First-principles data

Compound; Symmetry; Case; Functional; Remark; Average volume per atom [Å³/atom]; measured
ZrCrGe; I4/mmm; -; PBEsol; "not the ground state; doubtful"; 15.9; -
LiAgC₂; P6̄m2; -; HSE12; -; 16.9; -
BaLa₂Co; R3̄m; -; AM05; -; 35.3; -
CBrN; Pmmn; at p = 1.5 GPa; PBEsol+D3(BJ); -; 18.0; -
BaTi₂AlO₆; Cm; -; r²SCAN; -; 11.2; -
Hf₅Zn₄Al; P4/mmm; -; HSE06; -; 18.2; -
Hg₃Zn₅S₆Se₂; P3m1; (0001) in-plane biaxial strain of +1.6%; Stillinger-Weber (force field); -; 22.7; -
V6TeSe; P3; at 12 GPa; PET-OMAD-S (machine-learned potential); -; 12.8; -
KNa₂AgO₂; I4/mmm; -; r²SCAN; -; 17.3; -
In6GaN7; R3; -; r²SCAN; -; 15.0; -
Heusler MnIr₂Ga; -; -; PBEsol; -; 13.6; -
thiourea phase V (CH₄N₂S); -; -; rVV10; -; 10.5; volume = 11.27 Å³/atom (diffraction)
titanium orthosilicate; I4₁/a; +1.5% uniaxial deformation along [110]; PBEsol; -; 8.8; -
K3AlF6; Fm-3m; +2% biaxial strain in the (001) plane; SevenNet-l3i5 (machine-learned potential); -; 17.0; -
CuFe6Ni7; P4/mmm; at 1.5 GPa; PBEsol; -; 10.7; -
C₄H₈Cl₂N₈Zn; P2₁/c; -; r2SCAN+rVV10; -; 11.3; volume = 12.12 Å³/atom (293 K, diffraction)
CuMn₂InTe₄; I4̄2m; -; PBEsol; -; 29.1; -
Ti6CoPt; I4/mmm; +1% biaxial strain in the (001) plane; PBEsol; -; 15.3; -
Ag₃Cl₅; C2/m; +2% uniaxial deformation along [010]; r²SCAN; -; 24.6; -
RbUO₃Cl; P2₁/m; -; r²SCAN; -; 21.2; volume = 20.88 Å³/atom (296 K, diffraction)
HfZrMoSe₆; P312; -; r2SCAN+rVV10; -; 24.1; -
MoIr3; P63/mmc; -1.5% biaxial strain in the (0001) plane; MACE-MPA-0 (machine-learned potential); -; 14.2; unstrained MoIr3 (P63/mmc): volume = 14.29 Å³/atom (diffraction)
tetragonal strontium molybdate; -; at p = 16 GPa; r²SCAN; -; 12.6; SrMoO4 (I41/a) at ambient pressure: volume = 14.55 Å³/atom (diffraction)
Au2GeTe3; Imm2; -; LDA; -; 30.1; -